Computed values

Crystal & Space group & Functional & Volume at 300 K with vibrations by PBEsol [Å³ per atom] & lab value \\
\hline
Zn2SiO4 phase II & - & PBEsol, at 300 K with vibrations & 11.39 & Zn2SiO4 (R-3): volume = 12.46 Å³/atom (diffraction) \\
Y4Cr2NbSbO14 & #5 & PBEsol, at 300 K with vibrations & 12.00 & - \\
cubic Laves phase LuCo2 & - & PBEsol, at 300 K with vibrations & 14.13 & volume = 15.06 Å³/atom (diffraction) \\
Zn5Be4Fe3Si6O24 & #1 & PBEsol, at 300 K with vibrations & 11.20 & - \\
LiTiO2 & I41/amd & PBEsol, at 300 K with vibrations & 8.63 & - \\
thortveitite-type Lu2Si2O7 & - & PBEsol, at 300 K with vibrations & 12.58 & volume = 12.51 Å³/atom (293 K, diffraction) \\
Ni2RhIr2 & #12 & PBEsol, at 300 K with vibrations & 12.65 & - \\
Mg4B6O12Te & I-43m & PBEsol, at 300 K with vibrations & 10.50 & - \\
CoNi4Be8 & #166 & PBEsol, at 300 K with vibrations & 8.57 & - \\
KNa4Ca4(AsO4)4F & #82 & PBEsol, at 300 K with vibrations & 13.63 & - \\